DFT results

PBE run on orthorhombic perovskite ScLaO3 finished: heat of formation = -3.5 eV atom⁻¹
HSEsol run on VYbO4 (space group I4_1/amd) finished: heat of formation = -3.0 eV atom⁻¹
vdW-DF3-opt2 run on Zn2P2S6 (space group C2/m) finished: heat of formation = -0.4 eV atom⁻¹
rVV10 run on BeSO4 (space group I-4) finished: heat of formation = -1.9 eV atom⁻¹; vs measured: formation enthalpy = -288.05 kcal/mol, or -2.0818 eV/atom (α, 298 K)
PBE+D3 run on spinel Cr2HgS4 (remark: D3 may have made this false) finished: heat of formation = -0.7 eV atom⁻¹
r2SCAN, corrected for spin-orbit coupling run on γ-CuI finished: heat of formation = -0.2 eV atom⁻¹; vs measured: formation enthalpy = -67.8 kJ/mol (marshite, 298 K)
AM05 run on rock-salt GdN finished: heat of formation = -1.6 eV atom⁻¹; vs measured: formation enthalpy = -331 kJ/mol (rock salt)
r2SCAN-L run on Ruddlesden-Popper Zr2Ba3S7 (space group P4_2/mnm) finished: heat of formation = -2.1 eV atom⁻¹
LDA run on L12 AlZr3 finished: heat of formation = -0.3 eV atom⁻¹
r2SCAN run on B2 RuTi (space group Pm-3m) finished: heat of formation = -0.8 eV atom⁻¹; vs measured: formation enthalpy = -154 kJ/mol (calorimetry)
PBE0 run on PrH2 (space group Fm-3m) finished: heat of formation = -0.7 eV atom⁻¹; vs measured: formation enthalpy = -200 kJ/mol (single crystal, 298 K)
PBE0 run on rock-salt YbSe (space group Fm-3m) finished: heat of formation = -2.2 eV atom⁻¹; vs measured: formation enthalpy = -443.9 kJ/mol (298 K)
revPBE+D3 run on PdGa (space group P213) finished: heat of formation = -0.7 eV atom⁻¹; vs measured: formation enthalpy = -143.2 kJ/mol, or -0.7421 eV/atom (powder, direct synthesis calorimetry)
SCAN run on cubic SiP2O7 (space group Pa-3) finished: heat of formation = -2.5 eV atom⁻¹
r2SCAN+D3 run on spinel In2CdO4 (space group Fd-3m) finished: heat of formation = -1.7 eV atom⁻¹
MS2 run on argyrodite Ag8GeS6 (remark: it relaxed far from the starting structure) finished: heat of formation = -0.1 eV atom⁻¹; vs measured: formation enthalpy = -287.9 kJ/mol (powder, 298 K, EMF with Ag4RbI5 solid electrolyte)
RPBE run on delta-TiH2 (space group Fm-3m) finished: heat of formation = -0.4 eV atom⁻¹; vs measured: formation enthalpy = -144.4 kJ/mol (powder, experimental value quoted from a compilation)
LAK run on alpha-SrSiO3 (space group C2/c) finished: heat of formation = -3.3 eV atom⁻¹; vs measured: formation enthalpy = -1633.9 kJ/mol (298 K)
MS2 run on Sn2Na3ClF6 (space group R-3c) finished: heat of formation = -2.4 eV atom⁻¹
B3LYP run on perovskite RhLaO3 finished: heat of formation = -2.4 eV atom⁻¹
vdW-DF3-opt2 run on beta-PdH finished: heat of formation = -0.1 eV atom⁻¹
LAK run on Na2ZnSn2S6 (space group Fdd2) finished: heat of formation = -0.9 eV atom⁻¹
optB86b-vdW run on 1T-SnSe2 (space group P-3m1) finished: heat of formation = -0.3 eV atom⁻¹; vs measured: formation enthalpy = -124.7 kJ/mol (298 K)
HSE06+D3 run on V4Ba3O13 (space group C2/c) finished: heat of formation = -2.8 eV atom⁻¹